Measurements on HgIn2Te4 (I-4) find a = 6.186, c = 12.37 Å (defect chalcopyrite, 298 K, structure assignment uncertain). Calculations on defect chalcopyrite HgIn2Te4 (I-4, tetragonal) with PBE+D3 yield a length of lattice vector a of 6.246 Å and a cell parameter along the c axis of 12.432 Å.

Experiment gives Ba3P3O10Cl (Pca21) a = 14.277, b = 5.597, c = 14.159 Å (293 K, diffraction, on the paper's own axes). With GGA-PBEsol, we obtain for Ba3P3O10Cl (Pca21) a length of lattice vector a of 14.188 Å, a unit-cell edge length b of 5.553 Å and a cell parameter along the c axis of 14.161 Å.